First-principles data

tetragonal Al3AsP2 [I-4m2] (biaxially strained by +0.5% in the (110) plane) was studied in HSE06@PBE, where its calculated smallest direct gap equals 2.574 eV.

monoclinic AlO4W [C2/m] was studied in DFT-HSE06, where its calculated band gap equals 2.36 eV.

Within r²SCAN+D4, rock-salt SrO [Fm-3m] (-2.4% uniaxial strain along [111], other dimensions held) is found to have a lowest optical phonon at the zone centre (negative if imaginary) of 228.3 cm⁻¹, a mean electronic relative permittivity of 3.534, a long-wavelength refractive index (mean over directions) of 1.880 and a birefringence (extraordinary less ordinary index) of -0.008. Measurements on unstrained SrO (Fm-3m) find an electronic permittivity of 3.46 and a refractive index of 1.87 (average index).

rhombohedral ordered GeS0.25Se0.75 [R-3m] was studied in DFT-r2SCAN, where its volume equals 21.5 Å³ per atom.

Within DFT-PBEsol, rhombohedral AlGa3Mg2O8 [R-3m] is found to have a formation energy of -2.41 eV per atom.

Within MS1, orthorhombic AlMo [Cmmm] is found to have a formation energy of -0.14 eV per atom.

Within SevenNet-0 (machine-learned potential), V4Mo3W [Fmmm] (remark: doubtful: it relaxed to a cell whose proportions differ from the given one's by over 8%) is found to have a formation energy of -0.08 eV per atom.

trigonal Mo2Nb4V3 [P-3m1] was studied in PET-OMAD-S (machine-learned potential), where its bulk modulus equals 174 GPa.

Within DFT-HSE06, hexagonal C2SiTa3 [P6_3/mmc] is found to have a calculated band gap of 0.00 eV.

Within r²SCAN+D3(BJ), MgZn2AsClI2 [Pm] (remark: doubtful: it includes the strain energy of another functional's geometry) is found to have a formation energy of -0.95 eV per atom.

monoclinic Ag4SbSn [C2/m] was studied in DFT (LDA) (remark: doubtful: the cells may differ in a second way, such as a distortion that only some of them made, so their differences needn't come from the stated change), where its density of states within about 0.2 eV of the Fermi level equals 0.253 states/eV per atom.

monoclinic TaTi2W5 [C2/m] (+4.5% biaxial strain in (001), no Poisson relaxation) was studied in AM05, where its density of states within about 0.2 eV of the Fermi level equals 0.966 states/eV per atom.